First-principles data

Calculations on Nb2V2Pt intermetallic in Pm (Pm ordered phase, 52% dissimilar pairs) with PET-MAD-S 1.6 (machine-learned potential) yield a volume of 15.6 Å³ per atom.
With DFT-LDA, we obtain for FeRh4AuGa2 intermetallic in P4/mmm ((001)-plane biaxial strain: -1.5%) a volume of 13.4 Å³ per atom.
With r2SCAN+D3(BJ), we obtain for ordered GaTe0.5Se0.5 in P-3m1 (external pressure of 4 GPa) a volume of 24.8 Å³ per atom.
With HSE06 hybrid DFT, we obtain for Ag5F4I in I4/m ((001)-plane biaxial strain: +1.5%) a volume of 18.3 Å³ per atom.
Calculations on C4H8N10O8 in P-1 (external pressure of 2 GPa) with rVV10 yield a volume of 8.9 Å³ per atom. As measured, C4H8N10O8 (P-1) at ambient pressure has a volume of 9.79 Å³/atom (296 K, diffraction).
With MACE-MPA-0+D3(BJ) (machine-learned potential), we obtain for 4H-tin(IV) sulfide (ε_[11-20] = -1%, uniaxial) a volume of 22.1 Å³ per atom.
Calculations on strontium titanium bismuth selenide (Sr2TiBiSe6) in R-3 with DFT (PBEsol) yield a volume of 27.2 Å³ per atom.
Calculations on gallium aluminum antimonide (Ga5Al2Sb7) in I-4m2 (ε_[001] = -1.2%, uniaxial) with HSE06 hybrid DFT yield a volume of 28.9 Å³ per atom.
With PET-OMat-S (machine-learned potential), we obtain for RuCo3Ni3 intermetallic in R3m ((0001)-plane biaxial strain: +2.25%) a volume of 11.8 Å³ per atom.
With r2SCAN+D3(BJ), we obtain for ordered BCl0.5Br2.5 in Pm a volume of 29.9 Å³ per atom.
Calculations on CoIr6Al intermetallic in P4/mmm with PET-OMat-S (machine-learned potential) yield a volume of 14.0 Å³ per atom.
Calculations on strontium nickel bromide (SrNiBr6) in R-3 with PET-OMat-S (machine-learned potential) yield a volume of 30.1 Å³ per atom.
With DFT (PBEsol), we obtain for strontium indium oxide (Sr7In3O2) in Cmmm (ε_[100] = +2%, uniaxial) a volume of 28.0 Å³ per atom.
With r2SCAN meta-GGA, we obtain for rock-salt GaTe in Fm-3m (at 2 GPa) a volume of 24.3 Å³ per atom. Experiment gives GaTe (C2/m) at ambient pressure a volume of 29.94 Å³/atom (diffraction).
Calculations on iron antimonide (Fe2Sb3) in R-3c ((0001)-plane biaxial strain: -1.5%) with rVV10 (remark: doubtful) yield a volume of 20.0 Å³ per atom.
With DFT (PBEsol), we obtain for Y3Rh2PtIn3 in P-62m a volume of 20.8 Å³ per atom.
Calculations on Pd4Cu3Ga intermetallic in Cmmm (Cmmm ordered phase, 42% dissimilar pairs) with PET-MAD-S 1.6 (machine-learned potential) yield a volume of 13.5 Å³ per atom.
With DFT (PBEsol), we obtain for ZrNH in P4222 a volume of 10.8 Å³ per atom.
Calculations on AlGaS2Te in Pmm2 with HSE06 hybrid DFT yield a volume of 25.9 Å³ per atom.
Calculations on cadmium zinc titanium selenide (CdZnTiSe4) in I-4 with DFT (PBEsol) yield a volume of 25.6 Å³ per atom.
Calculations on Mo3Co4Sn2 intermetallic in P-3m1 with r2SCAN meta-GGA yield a volume of 14.4 Å³ per atom.
With PET-OMAD-S (machine-learned potential), we obtain for hafnium niobium oxide (HfNb3O8) in R-3m a volume of 10.2 Å³ per atom.
With rev-vdW-DF2, we obtain for Ta2GeSeTe in P3m1 a volume of 22.3 Å³ per atom.
Calculations on ZrVSi2O7 in C2 (collinear AFM, moments changing sign from one (110) plane to the next) with DFT (PBEsol) yield a volume of 11.6 Å³ per atom.
Calculations on potassium sodium lanthanum fluoride (K2NaLaF6) in I4/m ((001)-plane biaxial strain: -0.75%) with r2SCAN meta-GGA yield a volume of 17.3 Å³ per atom.
Calculations on Pb6SSeTe4 in Cm ((100)-plane biaxial strain: -2%) with DFT (PBEsol) yield a volume of 30.1 Å³ per atom.
Calculations on ytterbium orthovanadate in I41/amd with HSE06 hybrid DFT yield a volume of 12.7 Å³ per atom. Experimentally, it has a volume of 12.87 Å³/atom (diffraction).
Calculations on LaRu4Sb12 in Im-3 (+1.5% uniaxial strain along [001]) with PET-OMAD-S (machine-learned potential) yield a volume of 23.6 Å³ per atom.
With PET-MAD-S 1.6 (machine-learned potential), we obtain for chalcopyrite copper indium telluride a volume of 30.3 Å³ per atom. As measured, it has a volume of 29.33 Å³/atom (diffraction).
With PBEsol+D3, we obtain for CIF3 in Cmc21 (+1.5% biaxial strain in the (010) plane) a volume of 19.1 Å³ per atom.
With PET-OMat-S (machine-learned potential), we obtain for triclinic copper(II) tungstate (external pressure of 3 GPa) a volume of 11.4 Å³ per atom. In experiments on CuWO4 (P-1) at ambient pressure, the volume is 11.10 Å³/atom (diffraction).
With HSE06 hybrid DFT, we obtain for ordered Ba0.8Ca0.2Te in R-3m ((0001)-plane biaxial strain: -1.5%) a volume of 40.6 Å³ per atom.